Simulation summary

Crystal  Space group  Case  experiment  Functional  Remark  Magnetic moment [Bohr magnetons per atom]
rhombohedral Co7 Fe1 Sn1 Ta3  R3m  at 3 GPa  -  PBEsol  -  0.35
BiCrI6  C2  -  -  optB88-vdW+U  -  0.38
cubic Ba2 Co1 O6 Os1  Fm-3m  -  -  WC  not the ground state  0.41
cubic plutonium monosilicide (PuSi)  F-43m  -  PuSi (Pnma): saturation moment per atom = 0.165 μB (saturation magnetisation)  GAM  not the ground state  2.77